Simulation summary

monoclinic C$_3$H$_8$ClNO$_4$ [#14], at 3 GPa
functional: HSE06+D3
computed band gap: 8.41 eV

monoclinic C$_4$H$_4$O$_2$ [#4], at 0.5 GPa
functional: GLLB-SC
computed band gap: 5.80 eV

trigonal Nb$_3$SnS$_5$Se$_3$ [#156], at 1 GPa
functional: DFT-HSE06
computed band gap: 0.00 eV

monoclinic Ta$_3$Ir$_2$PdGaAlIn [#6], -1.5% uniaxial strain along [001]
functional: DFT-r2SCAN
computed band gap: 0.00 eV

orthorhombic barium disilicide [#62], +0.75% biaxial strain in the (010) plane
functional: B1WC
computed band gap: 1.57 eV
experimental value: unstrained BaSi2 (orthorhombic BaSi2 type, Pnma): band gap = 1.3 eV (300 K, indirect)

rhombohedral silicon phosphide [#160]
functional: B1WC
computed band gap: 0.95 eV
experimental value: SiP (Cmc21): band gap = 1.71 eV

tetragonal V$_4$Ta$_5$ [#139]
functional: GAM
computed band gap: 0.00 eV

hexagonal YPdP [#187]
functional: DFT-HSE06
computed band gap: 0.00 eV

orthorhombic SiSSe [#17]
functional: HSE06+D3
computed band gap: 2.36 eV

Cu2ZnSnS4 [I-4]
functional: r²SCAN0
computed band gap: 2.35 eV

As2S3 [P21/m]
functional: r²SCAN+D3(BJ)
computed band gap: 0.69 eV
experimental value: As2S3 (amorphous): optical gap = 2.28 eV (300 K, photon energy where absorption coefficient is 100 cm-1, optical absorption)

Na2ScAsSe2S2 [P2/m], on the lattice of Na2ScSbSe2S2
functional: DFT-HSE06
computed band gap: 1.70 eV

orthorhombic ordered Mg$_{0.75}$Zn$_{0.25}$O [#47]
functional: GW (G0W0 from PBE)
computed band gap: 5.26 eV

Fe2BiO [I41/amd]
functional: DFT-PBEsol
computed band gap: 0.00 eV

trigonal HfMoVS$_6$ [#149]
functional: PBEsol+DMFT
computed band gap: 0.00 eV

monoclinic ordered Sc$_4$Pt$_2$CuZn$_{0.5}$Cd$_{0.5}$ [#10], -0.8% biaxial strain in the (001) plane
functional: DFT-HSE06
computed band gap: 0.00 eV